Simulation summary

SevenNet-l3i5 (machine-learned potential) gives CdAlTlTe4 [I-4] a shear modulus (VRH average) of 11.38 GPa, a Young's modulus E in the Hill approximation of 29.26 GPa, a C11 of 31.69 GPa, a C12 of 19.38 GPa, a C13 of 17.45 GPa and a C33 of 32.91 GPa.

PET-MAD-S 1.6 (machine-learned potential) gives WHfCN [Pmn2_1, #31] a shear modulus (VRH average) of 199.1 GPa and a Young's modulus E in the Hill approximation of 485.6 GPa.

r2SCAN predicts that wurtzite aluminum antimonide has a shear modulus (VRH average) of 31.74 GPa, a Young's modulus E in the Hill approximation of 80.01 GPa, a C11 of 102.4 GPa, a C12 of 37.06 GPa and a C13 of 25.67 GPa. Experimentally, AlSb (F-43m) has a shear modulus of 31.9 GPa and a Young's modulus of 83 GPa (polycrystal, 298 K).

PET-OMat-S (machine-learned potential) predicts that Hg8S7Se [P3m1] has a shear modulus (VRH average) of 16.51 GPa, a Young's modulus E in the Hill approximation of 44.34 GPa, a C11 of 70.08 GPa, a C12 of 39.32 GPa, a C13 of 30.73 GPa and a C33 of 81.09 GPa.

PET-MAD-S 1.6 (machine-learned potential) predicts that Cu5MgS3Se3 [P3m1, #156] has a shear modulus (VRH average) of 18.08 GPa, a Young's modulus E in the Hill approximation of 50.27 GPa, a C11 of 102.4 GPa, a C12 of 66.00 GPa, a C13 of 58.00 GPa and a C33 of 117.8 GPa.

EAM (force field) predicts that L10 PdAu has a shear modulus (VRH average) of 37.72 GPa, a Young's modulus E in the Hill approximation of 105.7 GPa, a C11 of 240.9 GPa, a C12 of 130.7 GPa, a C13 of 163.4 GPa and a C33 of 200.1 GPa.

LDA predicts that SnO2 [R32] has a shear modulus (VRH average) of 7.56 GPa, a Young's modulus E in the Hill approximation of 20.70 GPa, a C11 of 28.84 GPa, a C12 of 13.65 GPa and a C13 of 27.83 GPa. Experimentally, SnO2 (P42/mnm) has a shear modulus of 98 GPa (polycrystal, 293 K) and a Young's modulus of 236 GPa (298 K).

MACE-MPA-0 (machine-learned potential) gives AlGa2LuO6 [Cm, #8] a shear modulus (VRH average) of 65.03 GPa, a Young's modulus E in the Hill approximation of 169.1 GPa, a Hill-averaged Poisson ratio of 0.300, a longitudinal wave velocity of the polycrystalline aggregate of 6.064 km/s, a transverse acoustic velocity vT in polycrystalline form of 3.243 km/s and a Debye characteristic temperature from elastic data of 474.4 K.